[r2SCAN+rVV10] BaFeNS (space group Cmcm): mean atomic volume = 19.4 Å³/atom
[DFT-HSE06] SrMgF4 (space group Cmc21): mean atomic volume = 13.5 Å³/atom; vs measured: SrMgF4 (P21): volume 13.31 Å³/atom (298 K, diffraction)
[DFT-r2SCAN] wurtz-kesterite Li₂CoSnS₄: calculated E_gap = 1.77 eV; vs measured: band gap 2.42 eV (monoclinic)
[DFT-r2SCAN] YNiPt2 (space group P63/mmc): net spin moment = 0.24 μB/atom
[DFT-PBE] Fe₂O (space group Pn3̄m): mean atomic volume = 13.0 Å³/atom
[DFT-HSE06] KNa₂VO₄ (space group Ama2): calculated minimum direct band gap = 5.50 eV
[DFT-r2SCAN] Mn₈CoGa (space group Pc): net spin moment = 0.00 μB/atom
[DFT-r2SCAN] CsRh3Pb3 (space group R-3m): mean atomic volume = 30.2 Å³/atom
[r2SCAN+U fit to orders, Monte Carlo] Ni₂Mn₃F₁₀ (space group C2/m), transition: Curie: Curie temperature TC by total-energy mapping = 66 K
[DFT-r2SCAN] ThNF (space group F-43m): calculated minimum direct band gap = 3.98 eV; vs measured: ThNF (R-3m): band gap 3.0 eV (approximate experimental value)
[DFT-r2SCAN] KTaMoO₆ (space group R3): net spin moment = 0.00 μB/atom
[r2SCAN+rVV10] K₂PdBr₃Cl (space group Amm2): net spin moment = 0.00 μB/atom
[DFT-r2SCAN] Cs3Pb4O6 (space group R3): largest atomic magnetic moment = 0.14 Bohr magnetons, Js = 0.03 T, abs((N_↑ − N_↓)/(N_↑ + N_↓)) at EF = 37 %, FM stabilisation energy against the most favourable competing order = 9 meV per magnetic atom
[DFT-PBE] triuranium silicide (space group Cmcm): theoretical density = 15.72 g cm⁻³, decomposition energy ΔEd (compound minus competing phases) = 213 meV per atom, atomization energy per atom = 5.88 eV/atom, N(EF) = 2.64 per eV per atom; vs measured: U3Si (I4/mcm): density 15.6 g/cm³
[r2SCAN+rVV10] LaTiF₇ (space group Pmmn): shear modulus = 28 GPa, Young's modulus of elasticity = 69 GPa
[r2SCAN+U] Cs₃Fe₃O₂Cl₈ (space group Imm2): largest atomic magnetic moment = 3.58 Bohr magnetons, Js = 0.00 T, FM stabilisation energy against the most favourable competing order = -196 meV per magnetic atom